{"formula": "MgZn₂O₃", "sg": "No. 119", "xc": "PBEsol", "remark": "without LO-TO splitting", "top zone-centre optical mode [1/cm]": 576}
{"formula": "ordered AlP₀.₅As₀.₅", "sg": "No. 31", "case": "biaxial ε∥ = -0.8%, (001) plane", "xc": "GW (G0W0@PBE)", "calculated band gap [eV]": 2.43}
{"formula": "VPd₃Ni₂SiGe₂", "sg": "No. 6", "case": "biaxial ε∥ = -2.4%, (001) plane", "xc": "PBEsol", "longest Pd–X distance (X = first-shell neighbor) [Å]": 3.247, "out-of-plane strain normal to (001) [%]": 3.470}
{"formula": "InBAs₂", "sg": "No. 115", "case": "biaxial ε∥ = +4.5%, (001) plane", "xc": "PBE", "lowest ω_opt(Γ) (< 0 if imaginary) [1/cm]": 80.93}
{"formula": "ZrPb₄Ge₅", "sg": "No. 82", "xc": "PET-OMat-S (machine-learned potential)", "lowest ω_opt(Γ) (< 0 if imaginary) [1/cm]": 23.77}
{"formula": "ordered Sn₀.₅Ge₀.₅S", "sg": "No. 123", "xc": "LDA", "heat of formation [eV atom⁻¹]": -0.48}
{"formula": "Ba₃SrTa₂O₉", "sg": "No. 164", "expt.": "Ba3SrTa2O9 (P63/mmc): volume 16.34 Å³/atom (diffraction)", "xc": "PBEsol", "volume per atom [Å^3/atom]": 15.4}
{"formula": "V₃CN₂", "sg": "No. 155", "xc": "MACE-MPA-0 (machine-learned potential)", "remark": "without LO-TO splitting", "top zone-centre optical mode [1/cm]": 496}
{"formula": "Ta₂W₂C₃N", "sg": "No. 42", "xc": "PW91", "average DOS within approximately ±0.2 eV of the Fermi level [states/eV per atom]": 0.382}
{"formula": "MgCu₃O₄", "sg": "No. 6", "xc": "PBE", "calculated band gap [eV]": 0.00}
{"formula": "Mn₅FeSi₂", "sg": "No. 38", "xc": "PBEsol", "remark": "doubtful: it relaxed to a cell whose proportions differ from the given one's by over 8%", "average DOS within approximately ±0.2 eV of the Fermi level [states/eV per atom]": 1.060, "DOS spin polarization near EF [%]": 21.44, "largest on-site spin moment [Bohr magnetons]": 1.517}
{"formula": "AlBN2", "sg": "P3m1", "xc": "rev-vdW-DF2", "volume per atom [Å^3/atom]": 8.1}